{"formula": "monoclinic mercuric molybdate (HgMoO4)", "sg": "C2/c", "xc": "DFT-HSE06", "computed minimum direct energy gap [eV]": 3.84}
{"formula": "tetragonal LaN4PZn2", "sg": "I-42m", "xc": "DFT-HSE06", "computed minimum direct energy gap [eV]": 3.70}
{"formula": "La4Ga2O9", "sg": "P21/c", "xc": "r²SCANh", "computed minimum direct energy gap [eV]": 5.15, "density [g/cm3]": 5.71, "ΔE vs. competing phases [meV/atom]": -4}
{"formula": "tetragonal Ca4MnS5", "sg": "I-4", "xc": "DFT-HSE06", "computed minimum direct energy gap [eV]": 3.91}
{"formula": "tetragonal CdTe2Zn", "sg": "I-42d", "xc": "DFT-HSE06", "computed minimum direct energy gap [eV]": 1.85}
{"formula": "NaZn2InTe4", "sg": "I-4", "xc": "HSEsol", "computed minimum direct energy gap [eV]": 1.51, "computed band gap including spin-orbit coupling [eV]": 1.22, "density [g/cm3]": 5.06, "ΔE vs. competing phases [meV/atom]": 53}
{"formula": "trigonal O9Ta2Zn4", "sg": "P-3c1", "xc": "DFT-HSE06", "computed minimum direct energy gap [eV]": 4.90, "density [g/cm3]": 7.73, "ΔE vs. competing phases [meV/atom]": 49}
{"formula": "LiNbO3-type zinc metagermanate", "xc": "DFT-HSE06", "computed minimum direct energy gap [eV]": 3.78, "computed band gap including spin-orbit coupling [eV]": 3.77}
{"formula": "orthorhombic Bi4O4Se3", "sg": "Amm2", "xc": "HSE06+D3", "computed minimum direct energy gap [eV]": 1.73, "computed band gap including spin-orbit coupling [eV]": 0.86, "density [g/cm3]": 9.10, "ΔE vs. competing phases [meV/atom]": 58}
{"formula": "monoclinic disodium hexatitanate (Na2Ti6O13)", "sg": "C2/m", "xc": "r²SCANh", "computed minimum direct energy gap [eV]": 4.38, "density [g/cm3]": 3.54, "ΔE vs. competing phases [meV/atom]": -1, "measured": "band gap 3.5 eV (powder)"}
{"formula": "monoclinic GeO6Se2", "sg": "P21/c", "xc": "r²SCANh", "computed minimum direct energy gap [eV]": 5.79, "computed band gap including spin-orbit coupling [eV]": 5.74, "density [g/cm3]": 4.28, "ΔE vs. competing phases [meV/atom]": -54, "measured": "band gap 5.27 eV (powder, optical diffuse reflectance), density 4.336 g/cm³ (α, monoclinic, single crystal, X-ray density from lattice parameters)"}
{"formula": "tetragonal BiCaK", "sg": "P4/nmm", "xc": "DFT-HSE06", "computed minimum direct energy gap [eV]": 1.53, "density [g/cm3]": 3.87, "ΔE vs. competing phases [meV/atom]": -61}
{"formula": "cubic Co4CuInS8", "sg": "F-43m", "xc": "DFT-HSE06", "computed minimum direct energy gap [eV]": 2.15}
{"formula": "wurtzite BeO", "sg": "P63mc", "xc": "HSEsol", "computed minimum direct energy gap [eV]": 9.68, "density [g/cm3]": 3.09, "ΔE vs. competing phases [meV/atom]": -2945, "measured": "band gap 10.6 eV, density 3.01 g/cm³ (theoretical density)"}
{"formula": "orthorhombic Mg3S4Zn", "sg": "Pmn21", "xc": "DFT-HSE06", "computed minimum direct energy gap [eV]": 4.25}
{"formula": "orthorhombic AsLiO4Zn", "sg": "Imma", "xc": "DFT-HSE06", "computed minimum direct energy gap [eV]": 3.94}